Calculated properties

Q: What does HSE06+D3 give for tetragonal Na3PS4 (P-42_1c)?
A: The calculated band gap is 3.29 eV.
When it is measured, the band gap is 4.05 eV (powder, UV-vis diffuse reflectance).

Task: estimate the BLYP result for Fe2TiO4 (Imma).
Answer: mean atomic volume 11.2 Å³ per atom
As measured, Fe2TiO4 (Fd-3m) has a volume of 11.14 Å³/atom (diffraction).

Q: What does PBEsol give for ScCo2 (Fd-3m)?
A: The mean atomic volume is 12.8 Å³ per atom.
In experiments on ScCo2 (Fd-3m), the volume is 13.63 Å³/atom (diffraction).

Task: estimate the vdW-DF2 result for Ba3Tb2P4S16 (Pbcn).
Answer: lattice constant a 19.736 Å, b 10.563 Å and unit-cell parameter c 13.012 Å
Measurements on Ba3Tb2P4S16 (Pbcn) find a = 19.113, b = 10.261, c = 12.616 Å (293 K, diffraction, on the paper's own axes).

Q: What does B3LYP give for B20 FeGe (P2_13)?
A: The heat of formation is 0.26 eV atom⁻¹.

Task: estimate the rev-vdW-DF2 result for NaAsSe2 (Pbca).
Answer: lattice constant a 5.827 Å, b 24.171 Å and unit-cell parameter c 11.836 Å
When it is measured, a = 5.83, b = 24.27, c = 11.82 Å (diffraction, on the paper's own axes).

Q: What does HSE06+D3 give for TlTiO(PO4) (Pna2_1) (remark: D3 may have made this false)?
A: The calculated band gap is 4.07 eV.

Q: What does revPBE+D3 give for CrVO4-type InVO4?
A: The polycrystalline shear modulus G is 41.1 GPa, the isotropic Young's modulus is 105 GPa, the isotropic Poisson ratio ν is 0.274, the elastic constant C11 is 195 GPa, the elastic constant C12 is 59.8 GPa and the elastic constant C13 is 68.0 GPa.